DFT results

1. CsTaSe3 in P63/mmc: DFT-r2SCAN calculated E_gap 0.00 eV
2. Cs2HgI4 in Pnma: DFT-HSE06 calculated E_gap 2.92 eV
3. Li7CuFe2O10 in C2: r2SCAN+U calculated E_gap 1.02 eV
4. BaAg2C4 in P6/mmm: DFT-HSE06 calculated E_gap 0.88 eV
5. Th3Ni3Bi4 in I-43d, start: r²SCAN: GW (G0W0 from r2SCAN) calculated E_gap 1.03 eV
6. RaSrCrSbO6 in F-43m: DFT-r2SCAN calculated E_gap 1.25 eV
7. Zr6CuIn2 in P-62m: DFT-r2SCAN calculated E_gap 0.00 eV
8. Li2Nd in I4/mmm: r2SCAN+rVV10 (remark: 4f levels left out) calculated E_gap 0.00 eV
9. tetragonal YOF in P4/nmm: r2SCAN0 calculated E_gap 7.72 eV; vs measured: YOF (R-3m): band gap = 7.2 eV (powder)
10. K2PbF6 in P-3m1: DFT-HSE06 calculated E_gap 5.52 eV
11. BiInTe2 in R-3m: DFT-HSE06 calculated E_gap 0.00 eV
12. CoGaAl2O6 in R3: r2SCAN+U calculated E_gap 3.19 eV